{"compound": "Mg3GeSe4", "space_group": "I4/mmm, No. 139", "method": "r2SCAN", "electronic permittivity by r2SCAN": 13.41}
{"compound": "SnSe", "space_group": "Cmc21", "method": "r2SCAN", "electronic permittivity by r2SCAN": 15.52, "lab value": "SnSe (Pnma): electronic permittivity = 18 (single crystal, along b, 295 K, far-infrared reflectance)"}
{"compound": "CuPt-ordered InGaP2", "space_group": "R3m", "method": "r2SCAN", "electronic permittivity by r2SCAN": 9.71}
{"compound": "Cs2Hf2O5", "space_group": "C2/m, No. 12", "method": "r2SCAN", "electronic permittivity by r2SCAN": 3.18}